Compound	Symmetry	measured	Functional	Result
Gd2CN2O2	P-3m1	a = 3.781 Å (powder X-ray diffraction)	PBEsol	density 6.436 g/cm³; mean distance to the nearest neighbour 1.818 Å; lattice constant a 3.755 Å; lattice constant c 8.168 Å; mean distance from the Gd site to its 7 nearest neighbours 2.398 Å
CdIn2GeP4	I-42m	-	r²SCAN	density 4.642 g/cm³; mean distance to the nearest neighbour 2.421 Å; lattice constant a 5.835 Å; lattice constant c 11.32 Å; mean distance from the P site to its 4 nearest neighbours 2.505 Å